ferroelectric LiNbO3 in R3c, Hf substituting for Nb, 1 in 8
functional: PBEsol
lattice parameter a: 5.147 Å
lattice parameter c: 13.88 Å
mean distance between the dopant and its 6 nearest neighbours: 2.062 Å
relative change in volume per atom: 0.989 %

B₂AsSb in R3m, rhombohedral
functional: PBE+D4
calculated Eg: 0.74 eV

IrO2 in P42/mnm, (100) surface, 4.5 Å film
functional: MACE-MPA-0 (machine-learned potential)
surface energy σ: 1.62 J/m²

siderite (FeCO3) in R-3c
functional: HSE06
calculated Eg: 0.00 eV

TiCrC₂ in R3̄m, rhombohedral, (112̄0) facet, 4.4 Å film
functional: PBE
remark: doubtful
density of states N(E) averaged over approximately EF ± 0.2 eV: 0.567 states/eV per atom

MoSeTe in R3m, rhombohedral, freestanding sheet, 1 layer
functional: WC
calculated Eg: 1.35 eV

Lu₂VAsS₈ in I4̄m2, tetragonal
functional: SevenNet-0 (machine-learned potential)
volume: 24.0 Å^3/atom

ZrTiO₄ in I4̄m2, tetragonal
functional: MACE-MPA-0 (machine-learned potential)
volume: 13.4 Å^3/atom

Zn5Se4Te in I-4m2
functional: HSEsol
calculated minimum direct energy gap: 2.023 eV

HfZr4N5 in R-3m
functional: PBE
density of states N(E) averaged over approximately EF ± 0.4 eV: 0.324 states/eV per atom

FeB-type HfSi in Pnma, orthorhombic, (100) facet, 10.2 Å film
functional: PBEsol
remark: doubtful: the k-mesh, or the interpolation on it, may be too coarse
density of states N(E) averaged over approximately EF ± 0.2 eV: 0.496 states/eV per atom

Ga₄TeSe₂S in Cm, monoclinic
functional: r2SCAN+D3(BJ)-ATM
electron effective mass m*: 0.19 mₑ

Mo, (001) film, about 11 Å thick, with Ti for the outermost Mo
functional: LDA
density of states N(E) averaged over approximately EF ± 0.2 eV: 0.974 states/eV per atom

GeSi₂C₂Sn in P3m1, trigonal, (112̄0) facet, 7.0 Å film
functional: PBEsol
avg. NN distance rNN: 1.974 Å
z_max − z_min of the slab's atomic positions: 6.845 Å
minimum interatomic distance: 1.789 Å

VF4, sheet
functional: HSE06
calculated occupied-unoccupied gap: 3.641 eV
largest atomic spin magnetic moment: 0.998 μ_B

Ru₃RhAl₄ in Im3̄m, cubic, platinum incorporated on the rhodium sublattice, 1 in 4
functional: r2SCAN+rVV10
substitution energy: -0.38 eV

cubic BaSnO₃ in Pm3̄m, cubic
functional: r2SCAN
polycrystalline P-wave velocity: 6.523 km s⁻¹
shear sound speed (polycrystalline): 3.836 km s⁻¹
ΘD (elastic): 523.9 K
experiment: longitudinal speed of sound 6373 m/s, or 6.373 km/s (cubic, ceramic, ultrasonic pulse-echo), transverse speed of sound 3.81 km/s (at 95% of the theoretical density, at room temperature, by ultrasonic pulse-echo, on a sintered polycrystal), Debye temperature 522 K (ceramic, from elastic constants, 95% dense, ultrasonic pulse-echo)

SnSi₄C₃Ge₂ in R3m, rhombohedral, arsenic incorporated on the germanium sublattice (site 1 of 2), 1 in 8
functional: GFN1-xTB (tight binding)
density of states N(E) averaged over approximately EF ± 0.4 eV: 0.104 states/eV per atom

Bi₃Se₄ in R3̄m, rhombohedral, freestanding sheet, 1 layer
functional: PET-MAD-S 1.6 (machine-learned potential)
remark: doubtful: it includes the strain energy of another functional's geometry
E_f: -0.33 eV/atom

Pd₂TeSe₃ in P2₁, monoclinic, (100) facet, 12.1 Å film
functional: PBE
ionization potential (IP): 4.80 eV

cattierite (CoS₂), neutral cobalt vacancy, 24-atom cell
functional: PBEsol
density of states N(E) averaged over approximately EF ± 0.4 eV: 0.542 states/eV per atom
electron spin polarization in an energy window around EF: 19.39 %
largest atomic spin magnetic moment: 0.503 μ_B

CrAu3 in Pm-3m
functional: PBEsol
magnetic moment per atom: 1.14 μB per atom

PtNiSi in F4̄3m, cubic
functional: PET-OMat-S (machine-learned potential)
volume: 14.1 Å^3/atom

PbHfNP in R3m, rhombohedral, freestanding sheet, 2 layers
functional: PBEsol
density of states N(E) averaged over approximately EF ± 0.2 eV: 0.347 states/eV per atom

CrBr₂ in C2/m, monoclinic
functional: HSE06
remark: not the ground state
largest atomic spin magnetic moment: 3.796 μ_B

Cu₂GaInO₄ in P3̄m1, trigonal, zinc incorporated on the indium sublattice, 1 in 4
functional: PBEsol
lattice parameter a: 3.099 Å
lattice parameter c: 11.53 Å
mean distance between the dopant and its 6 nearest neighbours: 2.085 Å
relative change in volume per atom: -2.516 %

WS₂ in P6₃/mmc, hexagonal, chlorine incorporated on the sulfur sublattice, 1 in 16
functional: PBE+D3(BJ)
substitution energy: 1.65 eV

WCrSi₄ in C2/m, monoclinic
functional: r2SCAN
volume: 12.6 Å^3/atom

Cu₄BiAsP₂S₄ in Pm, monoclinic
functional: PET-MAD-S 1.6 (machine-learned potential)
modulus of rigidity (Hill average): 26.63 GPa
polycrystalline Young's modulus (Hill): 70.88 GPa
frequency of the highest optical mode at Γ in the computed cell: 424.5 1/cm
excess enthalpy over a mechanical mixture of Pm Cu₄BiAs₃S₄ and Pm Cu₄BiP₃S₄: 2.077 meV per atom

ScNbB2 in Pmn21, neutral B vacancy (site 2 of 2), 32-atom cell, from the pure elements
functional: r2SCAN
formation energy E_f: 2.93 eV

TaNbC₂ in P6̄m2, hexagonal, oxygen incorporated on the carbon sublattice (next to 3 Nb and 2 Ta), 1 in 16
functional: MACE-MPA-0 (machine-learned potential)
substitution energy: -2.04 eV

Cd4SeS2Te in Pm
functional: WC
frequency of the highest optical mode at Γ in the computed cell: 281.6 1/cm
excess enthalpy over a mechanical mixture of Pmm2 Cd₄S₃Te and Pmm2 Cd₄Se₃Te: -0.565 meV per atom